First-principles data

Zn2CdSb2P4 (P-42m) | RPBE | D(E) averaged from about 0.4 eV below to about 0.4 eV above EF: 0.206 states/eV per atom
ScAlN2 (P4/mmm) | SevenNet-0 (machine-learned potential) | bulk modulus B0: 243 GPa
WN (P63mc) | PW91 (remark: doubtful: it includes the strain energy of another functional's geometry) | formation energy per atom: -0.11 eV atom⁻¹; vs experimental value: WN (δ, WC-type, P-6m2): formation enthalpy = -24.5 kJ/mol (298 K)
GaAl2N3 (P3m1), As_N (next to 4 Al), sublattice concentration 1/12 | PBE+D3 | calculated largest spacing between adjacent energy levels near the Fermi level: 0.637 eV | calculated gap between the highest occupied and lowest unoccupied levels: 0.637 eV; vs experimental value: GaAl2N3 (alloy, P63mc): band gap = 4.87 eV (film, optical transmittance and reflectance)